Calculated properties

Cu3NiO5 [P-1] by r²SCAN+U => formation enthalpy -0.82 eV per atom
Cu3Os4O12 [P2/m] by r²SCAN+U => formation enthalpy -0.97 eV per atom
Ti3VMn2C [Fd-3m], without spin polarization by DFT (r2SCAN) => formation enthalpy -0.28 eV per atom
K3BiTe3 [P2_13] by r²SCAN+rVV10 => formation enthalpy -0.95 eV per atom
MoSbO5 [Pc] by r²SCAN+rVV10 => formation enthalpy -1.85 eV per atom
NiPt [I41/amd] by DFT (r2SCAN) => formation enthalpy -0.09 eV per atom; vs observed: NiPt (P4/mmm): formation enthalpy -19 kJ/mol (298 K, calorimetry)
Sr3ZrSe5 [Fmmm] by DFT (r2SCAN) => formation enthalpy -2.07 eV per atom
CsNa7S20 [Pm] by hybrid DFT (HSE06) => formation enthalpy -0.55 eV per atom